LaNi12B6 (Cmc21): calculated and measured properties

Volume: calculated: AM05 10.02 Å³/atom; rev-vdW-DF2 10.26 Å³/atom; rVV10 10.56 Å³/atom; r²SCAN+rVV10 10.07 Å³/atom; BEEF-vdW 10.55 Å³/atom; HSE06 10.13 Å³/atom; LDA 9.75 Å³/atom; r²SCAN 10.16 Å³/atom; r²SCAN0 10.01 Å³/atom; revTPSS 10 Å³/atom; vdW-DF-cx 10.14 Å³/atom; PBEsol 10.03 Å³/atom; LAK 10.59 Å³/atom; PBE 10.42 Å³/atom | measured: 10.37 Å³/atom (diffraction)